{"formula": "Sn₄CGe₃", "sg": "No. 156", "xc": "DFT (PBEsol)", "density of states within about 0.2 eV of the Fermi energy [states/eV per atom]": 0.266}
{"formula": "SrCaAuGa", "sg": "No. 160", "xc": "optB86b-vdW", "remark": "doubtful: it includes the strain energy of another functional's geometry", "formation energy from the elements [eV/atom]": -0.52}
{"formula": "HfPt₄Se₉Te", "sg": "No. 156", "case": "+2.4% biaxial strain parallel to (0001)", "xc": "HSE06+D3(BJ)", "volume per atom [Å³ per atom]": 20.8}
{"formula": "TaVSn₂", "sg": "No. 107", "case": "at p = 2 GPa", "xc": "DFT (r2SCAN)", "cell length a [Å]": 3.303, "c [Å]": 14.96, "ρ_calc [g/cm^3]": 9.549, "⟨d_NN⟩ [Å]": 2.756, "d_min(Sn–first shell) [Å]": 2.833, "maximum first-shell bond length around tin [Å]": 3.303}
{"formula": "Hg₃ZnS₂Te₂", "sg": "No. 25", "xc": "optB88-vdW", "remark": "without LO-TO splitting", "top zone-centre optical mode [cm⁻¹]": 256}
{"formula": "AuSn2", "sg": "R-3m", "xc": "DFT-LDA", "density of states within about 0.2 eV of the Fermi energy [states/eV per atom]": 0.496, "mean magnitude of the group velocity on the Fermi surface [10⁵ m/s]": 9.553}
{"formula": "SiC", "sg": "No. 44", "case": "+3% biaxial strain parallel to (001)", "experiment": "unstrained SiC (R3m): volume 10.33 Å³/atom (diffraction)", "xc": "PET-OMat-S+D3(BJ) (machine-learned potential)", "volume per atom [Å³ per atom]": 11.7}
{"formula": "Mg₂Hf₅Zr₃Zn₂", "sg": "No. 44", "xc": "DFT (PBEsol)", "formation energy from the elements [eV/atom]": -0.07}
{"formula": "MgHgIn₂F₁₀", "sg": "No. 2", "xc": "DFT-LDA", "calculated lowest direct bandgap [eV]": 2.272}
{"formula": "Ca₄Zn", "sg": "No. 139", "xc": "vdW-DF3-opt1", "density of states within about 0.4 eV of the Fermi energy [states/eV per atom]": 1.016}
{"formula": "In₄GaP₂Sb₃", "sg": "No. 160", "xc": "r2SCAN+rVV10", "volume per atom [Å³ per atom]": 29.6}
{"formula": "Rh₂ZnGa", "sg": "No. 123", "xc": "DFT (PBEsol)", "B_0 [GPa]": 209}